Calculated properties

clinoenstatite-type magnesium metagermanate, at a pressure of 6 GPa by PBE → length of lattice vector a 9.586 Å, cell parameter along the b axis 8.902 Å, cell length c 5.171 Å, ρ_calc 4.435 g cm⁻³, nearest-neighbor distance averaged over all atoms 1.816 Å, shortest Mg–neighbor distance in the first coordination shell 2.022 Å; vs experiment: MgGeO3 (C2/c): a = 9.604, b = 8.937, c = 5.16 Å (298 K, X-ray powder diffraction, on the paper's own axes); MgGeO3 (ilmenite, R-3) at ambient pressure: density 4.97 g/cm³